compound; space group; system; theory; remark; result; observed
NiCuCl4; Cmmm; -; PET-OMat-S (machine-learned potential); doubtful: it relaxed to a cell whose proportions differ from the given one's by over 8%; "shear modulus (Hill average) 8.29 GPa; Young's modulus (Hill average) 21.84 GPa; Poisson's ratio (Hill average) 0.317; longitudinal speed of sound in a polycrystal 3.014 km/s; transverse speed of sound in a polycrystal 1.560 km/s; elastic Debye temperature 187.1 K"; -
ordered In0.5Ga0.5AlS3; P-3m1; -; MACE-MPA-0 (machine-learned potential); -; "shear modulus (Hill average) 31.86 GPa; Young's modulus (Hill average) 85.21 GPa; elastic constant C11 126.4 GPa; elastic constant C12 85.79 GPa; elastic constant C13 50.30 GPa; elastic constant C33 160.8 GPa"; -
magnesium telluride (MgTe); Fm-3m; started as P3121; DFT-LDA; -; "shear modulus (Hill average) 36.12 GPa; Young's modulus (Hill average) 88.15 GPa"; -
cubic strontium hafnate; -; -; DFT (PBEsol); -; "shear modulus (Hill average) 105.7 GPa; Young's modulus (Hill average) 264.2 GPa; elastic constant C11 375.5 GPa; elastic constant C12 76.33 GPa; elastic constant C44 83.51 GPa"; "SrHfO3 (Pnma): Young's modulus = 219.8 GPa (polycrystal); SrHfO3 (orthorhombic perovskite, Pnma): shear modulus = 87.9 GPa (ceramic, 298 K, 91% dense, ultrasonic pulse-echo)"
ordered Cs0.5Rb0.5F; R-3m; -; DFT (PBE); -; "shear modulus (Hill average) 11.36 GPa; Young's modulus (Hill average) 29.22 GPa; elastic constant C11 37.00 GPa; elastic constant C12 14.52 GPa; elastic constant C13 16.68 GPa"; -
Hf2SnBa3O9; P4/mmm; -; MACE-MPA-0 (machine-learned potential); -; "shear modulus (Hill average) 91.58 GPa; Young's modulus (Hill average) 228.1 GPa; elastic constant C11 280.3 GPa; elastic constant C12 83.37 GPa; elastic constant C13 84.37 GPa; elastic constant C33 279.4 GPa"; -
AlIn4N2As3; C2; -; PET-MAD-S 1.6 (machine-learned potential); -; "shear modulus (Hill average) 40.47 GPa; Young's modulus (Hill average) 104.7 GPa; Poisson's ratio (Hill average) 0.293; Vickers hardness (empirical estimate) 6.110 GPa; longitudinal speed of sound in a polycrystal 4.863 km/s; transverse speed of sound in a polycrystal 2.631 km/s"; -
HfMg2SiO6; R3; -; DFT (PBEsol); -; "shear modulus (Hill average) 94.37 GPa; Young's modulus (Hill average) 237.1 GPa; elastic constant C11 348.3 GPa; elastic constant C12 143.9 GPa; elastic constant C13 74.25 GPa"; -